Simulation summary

r²SCAN gives Hf<sub>3</sub>Pb<sub>2</sub>CaO<sub>9</sub> in Cmmm (at a pressure of 3 GPa) an average electron effective mass of 0.58 mₑ.

MACE-MPA-0 (machine-learned potential) gives TaLaSrBaO<sub>6</sub> in Cm (uniaxial [001] strain of +1.5%) a ΔE vs. the undeformed cell of 1.707 meV atom⁻¹ and a uniaxial normal stress (compression negative) of 2.279 GPa.

PET-OMat-S (machine-learned potential) predicts that Na3BrI2 in Imm2 has a V/N of 42.5 Å3/atom.

TASK predicts that CuZn<sub>7</sub> in Fmmm has a theoretical VBM–CBM gap of 0.00 eV.

PET-OMat-S (machine-learned potential) predicts that Sc<sub>5</sub>SiSeS<sub>3</sub> in Cm has a V/N of 18.9 Å3/atom.

r2SCAN+D3(BJ)-ATM gives GaV<sub>2</sub> in Cmcm a theoretical VBM–CBM gap of 0.00 eV.

HSE06 gives Pb<sub>2</sub>IrCa in Cmcm (-2% (001) biaxial strain) a theoretical VBM–CBM gap of 0.00 eV.

PBEsol gives Al<sub>5</sub>CoRh<sub>2</sub>W<sub>2</sub> in P-1 (ordered, space group P-1) a DOS near E<sub>F</sub> (about ±0.4 eV) of 0.441 states/eV per atom and an energy relative to the C2/m ordering of -1.207 meV atom⁻¹.

SG4 predicts that ytterbium oxysulfide in P-3m1 (at a pressure of 3 GPa) (remark: doubtful) has an average electron effective mass of 0.49 mₑ.

r2SCAN+D3(BJ) gives C<sub>10</sub>H<sub>6</sub>S<sub>2</sub> in P-1 (at a pressure of 1 GPa) a maximum first-shell H–neighbour separation r<sub>max</sub> of 1.081 Å and a volumetric change of -6.404 %.

PBEsol predicts that Co4Ni3Ru in P2/m has a DOS near E<sub>F</sub> (about ±0.2 eV) of 1.294 states/eV per atom, a spin polarization near the Fermi level of -42.43 % and a largest local spin magnetic moment μ<sub>spin</sub> of 1.697 μB.

MS0 predicts that Pd<sub>4</sub>MnSc<sub>5</sub> in P4/mmm (without spin polarization) has a DOS near E<sub>F</sub> (about ±0.4 eV) of 0.786 states/eV per atom.

In the lab, Fe (cubic) shows a saturation moment per atom of 2.23 μB. WC predicts that epsilon-elemental iron (120° spiral spin structure) has a total magnetic moment per atom of 0.00 μB per atom.

r²SCAN predicts that CdKCO<sub>3</sub>F in P-6m2 has a ΔE<sub>f</sub> of -1.93 eV per atom.

PET-OMat-S (machine-learned potential) predicts that CoIr<sub>2</sub>Mo in Ama2 (uniaxial [100] strain of +3%) has a V/N of 14.0 Å3/atom.

Experimentally, TmIn3 (Pm-3m) has a volume of 23.53 Å³/atom (diffraction). r²SCAN predicts that TmIn3 in Pm-3m has a V/N of 24.5 Å3/atom.